Computed values

Crystal	Theory	μ_spin(Cr) [μB]	experiment
magnesiochromite (Cr2MgO4)	RPBE	2.40	ordered moment = 2.2 μB (spinel, for Cr)